First-principles data

PBE predicts that Sr2HfSnO6 in #87 has a cell length a of 5.769 angstrom, a c-axis lattice parameter of 8.304 angstrom, a volumetric mass density of 6.831 g/cm³ and a mean NN distance of 2.188 angstrom.
LDA predicts that SnTiN2 in R-3m has an E_form of -0.8 eV per atom.
PBEsol gives rhombohedral perovskite LaAlO3 (+1% biaxial strain in the (0001) plane) a cell length a of 5.406 angstrom, a c-axis lattice parameter of 12.98 angstrom, a volumetric mass density of 6.484 g/cm³, a mean NN distance of 2.026 angstrom, a smallest first-neighbour distance of aluminum of 1.911 angstrom and a d_max from Al to its first coordination shell of 1.911 angstrom. Experimentally, unstrained LaAlO3 (perovskite, R-3c) has a = 3.791 Å (298 K, pseudo-cubic). Experimentally, unstrained LaAlO3 (pseudocubic perovskite, R-3c) has a density of 6.51 g/cm³ (single crystal, 298 K).
LDA predicts that MgSnN2 in #156 (remark: doubtful) has a polycrystalline shear modulus in the Voigt-Reuss-Hill approximation of 65.17 GPa, a VRH Young's modulus of 166.8 GPa, an elastic constant C11 of 230.7 GPa, an elastic constant C12 of 95.81 GPa, an elastic constant C13 of 66.55 GPa and an elastic constant C33 of 218.4 GPa.
PBE gives LaCrPb in P63/mmc a cell length a of 4.948 angstrom and a c-axis lattice parameter of 15.50 angstrom.
PBE gives ordered Sn0.4Si0.6 in #44 (remark: doubtful) an average DOS within approximately ±0.2 eV of the Fermi level of 0.074 states/eV per atom.
PW91 gives a 2D slab of PtSe2 (+1.2% uniaxial strain in its plane, at right angles to a shortest lattice vector) (remark: doubtful) an electron band mass of 0.29 m₀.
PBE predicts that MnP-type PdSi in #62 (+2.4% biaxial strain in the (010) plane) has an average DOS within approximately ±0.2 eV of the Fermi level of 0.290 states/eV per atom.
MACE-MPA-0 (machine-learned potential) predicts that CaPbSn2O6 in #38 (remark: without LO-TO splitting) has an ω_max(Γ) of 665 cm^-1.
LDA (VWN) gives W2CuNiAl8 in P4/mmm a calculated energy band gap of 0.0 eV.
WC predicts that Co2Ni2GeSi3 in Pm (+2.4% biaxial strain in the (001) plane) has a cell volume per atom of 12 Å³ per atom.
HSE06@PBE gives Te-I a calculated smallest direct gap of 0.569 eV. Experimentally, it has a band gap of 0.33 eV (298 K).
PET-MAD-S 1.6+D3(BJ) (machine-learned potential) predicts that ordered YSc0.5In0.5N2 in #160 has a cell volume per atom of 13 Å³ per atom.
HSE06@PBE predicts that ordered WS1.5Se0.5 in #25 (+1% uniaxial strain along [001]) has a calculated energy band gap of 1.3 eV.
HSE06 predicts that ordered PbZr0.5Ti0.5O3 in #38 has a calculated smallest direct gap of 3.656 eV.
HSE06@PBE predicts that In3GaSe4 in P3m1 (+1% biaxial strain in the (0001) plane) has a calculated energy band gap of 0.7 eV.
r2SCAN gives Li3TaO4 in Pmn21 a cell volume per atom of 11 Å³ per atom. Experimentally, Li3TaO4 (C2/c) has a volume of 9.39 Å³/atom (diffraction).
PW91 predicts that rocksalt TaC has an average DOS within approximately ±0.2 eV of the Fermi level of 0.314 states/eV per atom and a mean Fermi speed of 9.581 10⁵ m/s.
LDA (VWN) predicts that α-SnSe (+2.25% uniaxial strain along [010]) has an electron band mass of 0.13 m₀.
LDA predicts that alpha-GeS has a calculated energy band gap of 0.6 eV. Measurements on it find a band gap of 1.8 eV (300 K).
PBE+D3(BJ) predicts that Ag2Sn3 in #164 has an E_form of 0.1 eV per atom.
MACE-MPA-0 (machine-learned potential) predicts that CaCdAsI in #25 (+1% uniaxial strain along [001]) has a cell volume per atom of 39 Å³ per atom.
PBE gives ordered Mn3Sn0.5Ge0.5C in #123 (-3% biaxial strain in the (001) plane) an average DOS within approximately ±0.2 eV of the Fermi level of 0.678 states/eV per atom, a near-E_F spin polarization of -38.03 % and a highest spin moment of any atom of 1.087 Bohr magnetons.
PBE predicts that Na2AgBi3S6 in C2/m (+1% biaxial strain in the (001) plane) has a d_max from Na to its first coordination shell of 2.978 angstrom and a strain perpendicular to the (001) plane of -1.138 %.
r2SCAN gives BaH2GeO4 in I-42d a volumetric mass density of 4.513 g/cm³, a mean NN distance of 1.473 angstrom, a cell length a of 7.588 angstrom, a c-axis lattice parameter of 7.055 angstrom and a ⟨d_NN⟩ (Ba site, 8-fold coordination) of 2.800 angstrom.
PBEsol+D3(BJ) predicts that kyawthuite (BiSbO4) in #15 (remark: doubtful) has a harmonic mean of the directional hole effective masses of 2.093 m₀.
PBE gives a 2D slab of FeTe (on the lattice of FeSe) a mean NN distance of 2.581 angstrom, a thickness excluding van der Waals radii of 3.621 angstrom and a ⟨d_NN⟩ (Te site, 4-fold coordination) of 2.581 angstrom.
PET-MAD-S 1.6 (machine-learned potential) predicts that InGaZnO4 in #160 (+2% biaxial strain in the (0001) plane) has a strain energy of 7.493 meV atom⁻¹ and an average in-plane stress (tensile positive) of 4.991 GPa.
revPBE predicts that GaCoO3 in #221 (on the lattice of InCoO3) has an average DOS within approximately ±0.2 eV of the Fermi level of 0.704 states/eV per atom, a near-E_F spin polarization of -63.15 % and a highest spin moment of any atom of 1.454 Bohr magnetons.
r²SCAN+rVV10 gives a 2D slab of GeSc2Se4 (+1.5% biaxial strain in its plane) a mean NN distance of 2.640 angstrom, a thickness excluding van der Waals radii of 10.43 angstrom, a smallest first-neighbour distance of germanium of 2.601 angstrom and a d_max from Ge to its first coordination shell of 2.601 angstrom.
B3LYP gives Ti2N2O in #36 a calculated energy band gap of 3.5 eV.
MACE-MPA-0+D3(BJ) (machine-learned potential) predicts that MgSiO3 in #155 has a cell volume per atom of 9 Å³ per atom. In the lab, MgSiO3 (Pbca) shows a volume of 10.40 Å³/atom (diffraction).